compound; space group; case; functional; remark; result; experiment
ordered Sn₀.₂₅Si₀.₇₅; Fmm2, no. 42; -; LDA; -; formation energy 0.2 eV/atom; -
Li₄Zn₄PN₃; P4̄3m, no. 215; -; PET-OMAD-S (machine-learned potential); -; formation energy -0.3 eV/atom; -
YPS4; I-4; on the lattice of InPS4; HSE06@PBE; -; computed band gap 3.3 eV; -
AlBNAs; R3m, no. 160; -; PBEsol; -; "C33 349.3 GPa; C44 70.61 GPa; isotropic Poisson ratio (VRH) 0.224; aggregate compressional wave velocity VP 8.270 km s⁻¹; transverse elastic wave velocity in the polycrystal 4.929 km s⁻¹; elastic-constant Debye temperature TD 702.2 K"; -
ordered Sn₀.₃₇₅Si₀.₆₂₅; P4̄m2, no. 115; -; r2SCAN; -; conduction-band effective mass 0.28 mₑ; -
ordered Ta₀.₅Nb₀.₅N; P6̄m2, no. 187; superlattice with a 1 + 1 repeat; PET-OMat-S (machine-learned potential); -; formation energy -1.2 eV/atom; -
PtRu₃; Pmmm, no. 47; -; PET-MAD-S 1.6 (machine-learned potential); -; average volume per atom 14 Å^3/atom; -
AgAl; P3m1, no. 156; -; optB86b-vdW; -; computed band gap 0.0 eV; -
NaPCO; R3m, no. 160; -; PBEsol; -; "volumetric mass density 1.641 g/cm3; average P-site bond length (first coordination sphere) 1.594 Å"; -
Y₂C (yttrium hypocarbide); R3̄m, no. 166; biaxially strained by -1% in the (0001) plane; PBEsol; -; strain perpendicular to the (0001) plane 0.409 %; -
cubic perovskite potassium calcium trifluoride; -; -; r2SCAN; -; "unit-cell parameter a 4.426 Å; volumetric mass density 2.608 g/cm3; mean nearest-neighbour (NN) spacing 2.396 Å; average nearest-neighbor distance around Ca (CN = 6) 2.213 Å"; KCaF3 (Pnma): density 2.67 g/cm³ (single crystal, laser host, lightly Yb-doped)
CoNiSn₂; P4/mmm, no. 123; -; PET-OMat-S (machine-learned potential); without LO-TO splitting; top zone-centre optical mode 168 1/cm; -
rocksalt sodium hydride; -; -; PBEsol; -; average volume per atom 14 Å^3/atom; volume 14.53 Å³/atom (diffraction)
YTaO₄ (yttrium orthotantalate); I4̄m2, no. 119; -; r2SCAN; -; hole effective mass (harmonic mean over directions) 2.812 mₑ; -
Ba₂AlTaO₆ (barium aluminum tantalate); Fm3̄m, no. 225; -; PBEsol; -; computed lowest direct bandgap 3.603 eV; -
antiperovskite potassium auride oxide; -; biaxially strained by -1% in the (001) plane; PBEsol; -; K0 23 GPa; -
Ge (germanium); -; -; PET-OMAD-S (machine-learned potential); -; "aggregate compressional wave velocity VP 4.681 km s⁻¹; transverse elastic wave velocity in the polycrystal 2.731 km s⁻¹; elastic-constant Debye temperature TD 318.0 K"; longitudinal speed of sound 5.41 km/s, transverse speed of sound 3.1 km/s (293 K), Debye temperature 366 K
LiF (lithium fluoride); -; biaxially strained by -1% in the (111) plane; GW (G0W0@LDA); -; computed band gap 14.2 eV; unstrained LiF (NaCl structure, Fm-3m): band gap 13.6 eV
WMoC; I4₁md, no. 109; -; PET-OMat-S (machine-learned potential); -; "G_VRH 158.1 GPa; Hill-averaged Young's modulus 396.2 GPa; C11 601.7 GPa; C12 108.2 GPa; C13 161.6 GPa; C33 376.4 GPa"; -
TaNbMo; I4mm, no. 107; in the unit cell of TaWMo; PBEsol; -; "basal-plane ρe-ph at 300 K 7.383 μΩ cm; phonon-limited electrical resistivity ρc at 300 K 10.36 μΩ cm; dimensionless electron–phonon coupling λel-ph 0.479; electronic mean free path at T = 300 K 8.422 nm"; -
BaSn5; P6/mmm; on the lattice of BaAu5; PBEsol; -; ρ0λ along c 9.440 10⁻¹⁶ Ω m²; -
LuTlSe₂; R3̄m, no. 166; in the unit cell of ScTlSe₂; AM05; -; computed lowest direct bandgap 2.092 eV; -
CsCl-type ruthenium monoaluminide; -; biaxially strained by -0.75% in the (111) plane; PET-OMat-S (machine-learned potential); -; average volume per atom 13 Å^3/atom; unstrained RuAl (Pm-3m): volume 13.39 Å³/atom (diffraction)
ordered Cd₀.₅Hg₀.₅Te; P3m1, no. 156; -; PBEsol; -; K0 41 GPa; -
ScAlGaN₃; P3m1, no. 156; -; PBEsol; -; computed band gap 1.3 eV; -
TiRh3; Pm-3m; -; PBEsol; without LO-TO splitting; top zone-centre optical mode 226 1/cm; -
Ba2SrAl3Ge3H3; R3; -; PBE; doubtful: the k-points may have missed a band edge, or a crossing of bands; computed band gap 0.8 eV; -
SrGe2; P6/mmm; -; RPBE; -; formation energy -0.4 eV/atom; -
ordered Sc₀.₅Al₀.₅N; P3m1, no. 156; biaxially strained by -3% in the (0001) plane; LAK; doubtful; conduction-band effective mass 0.89 mₑ; -
NaAs₃; R3̄m, no. 166; -; PET-OMat-S (machine-learned potential); without LO-TO splitting; top zone-centre optical mode 342 1/cm; -
HT-lithium cobalt dioxide; -; biaxially strained by +1.5% in the (0001) plane; RPBE; -; average volume per atom 9 Å^3/atom; unstrained LiCoO2 (R-3m): volume 8.04 Å³/atom (298 K, diffraction)
ordered Cd₀.₅Zn₀.₅Te; P4̄m2, no. 115; -; PBE0; -; computed band gap 2.5 eV; -